Simulation summary

When AlTi2N MAX phase (-1% uniaxial strain along [1-100]) is calculated with r²SCAN, the DOS within ~0.2 eV of EF is 0.451 states/eV per atom, the elastic strain energy is 1.249 meV atom⁻¹ and the uniaxial stress σ (positive in tension) is -3.085 GPa.
When trigonal Zr2TaS6 (P-3m1, #164) is calculated with r2SCAN+D3(BJ), the DOS within ~0.2 eV of EF is 0.305 states/eV per atom.
When cubic GaZnRhIr (F-43m, #216) (-1.5% biaxial strain in the (110) plane) is calculated with r²SCAN, the mean atomic volume is 13.2 Å³ per atom.
When AgInTe2 (I-42m) (-0.5% biaxial strain in the (110) plane) is calculated with GGA-PBEsol (remark: without LO-TO splitting), the highest optical phonon frequency at Γ is 213 1/cm. When unstrained AgInTe2 (I-42d) is measured, the highest zone-centre phonon is 168 cm⁻¹ (far-infrared reflectivity).
We ran r2SCAN+D3(BJ)-ATM on tetragonal Au4Ti (I4/m, #87) (+0.8% biaxial strain in the (110) plane) and found that its theoretical band-gap energy is 0.00 eV.
We ran GGA-PBEsol on ferroelectric lithium tantalate (R3c, #161) (+1.5% uniaxial strain along [0001]) (remark: doubtful) and found that its lattice contribution to the c-axis thermal conductivity at 300 K is 7.316 W/(m K). Experimentally, unstrained LiTaO3 (R3c) has a thermal conductivity of 4.2 W/(m K) (single crystal).
We ran PET-MAD-S 1.6 (machine-learned potential) on Hf4AuSiC2 (P-6m2) and found that its mean atomic volume is 15.9 Å³ per atom.
We ran PET-OMat-S (machine-learned potential) on orthorhombic CuRhYLa (Amm2, #38) and found that its formation enthalpy is -0.51 eV atom⁻¹.
We ran GGA-PBEsol on monoclinic Zr3Ca2SrN6 (C2/m, #12) (remark: doubtful) and found that its static εr is 105.1.
When cubic ZnN (F-43m, #216) (on the lattice of CoN) is calculated with HSE (remark: without LO-TO splitting), the highest optical phonon frequency at Γ is 626 1/cm.
We ran rVV10 on monoclinic WSeTe (C2/m, #12) (-3% biaxial strain in the (100) plane) and found that its DOS within ~0.2 eV of EF is 0.296 states/eV per atom, its elastic strain energy is 24.98 meV atom⁻¹ and its average in-plane stress (tensile positive) is -5.446 GPa.
When calcite (calcium carbonate) is calculated with HSE, the cell parameter a is 5.017 angstrom, the lattice parameter c is 17.13 angstrom, the theoretical density is 2.671 g/cm^3, the mean NN distance is 1.503 angstrom and the avg. distance from Ca to its 6 NNs is 2.373 angstrom. Measurements on it find a = 4.99, c = 17.062 Å (calcite, powder, precipitated at 80 C, no additive, XRD) and a density of 2.715 g/cm³ (calcite).
We ran DD-r2SCANH on monoclinic Al2NaS3I (Cm, #8) (-0.75% biaxial strain in the (001) plane) and found that its theoretical band-gap energy is 4.56 eV.
We ran GGA-PBEsol on wurtzite cadmium selenide (+1.12% shear strain between [1-100] and [0001]) (remark: doubtful) and found that its in-plane (⊥ c) lattice thermal conductivity at 300 K is 7.020 W/(m K). Measurements on unstrained CdSe (hexagonal, point group 6mm, P63mc) find a thermal conductivity of 6.2 W/(m K) (single crystal, in the basal plane, 293 K).
When trigonal Zn3HgMg2Te6 (P3m1, #156) is calculated with MACE-MPA-0 (machine-learned potential), the Hill-averaged shear modulus GH is 15.86 GPa, the E_VRH is 41.94 GPa, the C11 is 61.95 GPa, the C12 is 31.43 GPa, the C13 is 23.69 GPa and the C33 is 72.40 GPa.
When MgZnGeSe4 (I-4) is calculated with GGA-PBEsol, the formation enthalpy is -0.62 eV atom⁻¹.
We ran HISS on cubic Pd3V (Pm-3m, #221) (+1.5% uniaxial strain along [111]) (remark: not the ground state; doubtful) and found that its lowest optical-branch frequency at the BZ center (negative for an imaginary mode) is 123.7 1/cm.
When zinc-blende MgSe (F-43m) is calculated with r2SCANh, the theoretical band-gap energy is 3.86 eV. As measured, MgSe (F-43m) has a band gap of 4.05 eV (zinc blende, 300 K).
We ran r²SCAN on wurtzite indium antimonide (P6_3mc, #186) (-0.75% uniaxial strain along [0001]) and found that its mean atomic volume is 35.1 Å³ per atom. In the lab, unstrained InSb (F-43m) shows a volume of 34.12 Å³/atom (diffraction).
We ran r²SCAN on monoclinic ZrCs2BrCl5 (Cm, #8) (remark: doubtful) and found that its average electron effective mass is 2.58 m0.
We ran PBEsol+DMFT on cubic PtMn3 (Pm-3m, #221) (+3% biaxial strain in the (110) plane, other dimensions held) and found that its maximum long-time d-shell magnetic moment in the paramagnetic phase is 2.556 μB and its max. instantaneous d moment is 3.049 μB.
When TaNb3V4Al4 (Pmm2) is calculated with SevenNet-0 (machine-learned potential) (remark: doubtful: it relaxed to a cell whose proportions differ from the given one's by over 8%), the polycrystalline shear wave velocity is 2.751 km s⁻¹ and the Debye temperature from elastic constants is 366.3 K.
We ran r²SCAN on Mg2LiInS4 (I-42m) and found that its mean atomic volume is 22.8 Å³ per atom.
When tetragonal AlInZn (P4/nmm, #129) is calculated with HSE (remark: without LO-TO splitting), the highest optical phonon frequency at Γ is 250 1/cm.